Computed values

PET-OMat-S (machine-learned potential) run on Cu8Co (space group I4/mmm) (remark: without LO-TO splitting) finished: highest zone-center phonon frequency = 229 cm⁻¹
HSE06 hybrid DFT run on CsCl-type AlRu, (110) biaxial strain, ε = +0.5% finished: calculated band gap = 0.00 eV [experiment: unstrained AlRu (Pm-3m): band gap 0 eV (metallic, no gap)]
DFT (PBEsol) run on tetragonal ordered Cd0.2Zn0.8S0.2Te0.8 (space group No. 82) finished: mean electron effective mass = 0.09 electron masses
HSE06 hybrid DFT run on tetragonal lanthanum gallium telluride (La2GaTe) (space group No. 123) finished: calculated band gap = 0.00 eV
HSE06 hybrid DFT run on orthorhombic yttrium nickel boride (YNiB2) (space group No. 38), +1.5% uniaxial strain parallel to [100] finished: volume = 13.7 Å³ per atom
DFT (PBEsol) run on Sn2AsTe (space group R-3m) finished: density of states within about 0.2 eV of the Fermi level = 0.564 states/eV per atom
BEEF-vdW run on tetragonal ordered Na1.5Li0.5Te (space group No. 115) finished: bulk modulus = 22 GPa
DFT (PBEsol) run on orthorhombic strontium iron oxide (Sr2FeO3) (space group No. 71) finished: lowest optical phonon at the zone centre (negative if imaginary) = 121.0 cm⁻¹